Benchmark for C6H16CoN10O8 (P-1)

Volume: measured: 8.76 Å³/atom (193 K, diffraction) | calculated: rVV10 8.587 Å³/atom; r2SCAN+D3(BJ) 8.389 Å³/atom; HSE06+D3 8.543 Å³/atom; PET-OMat-S+D3(BJ) (machine-learned potential) 8.673 Å³/atom; r2SCAN+rVV10 8.27 Å³/atom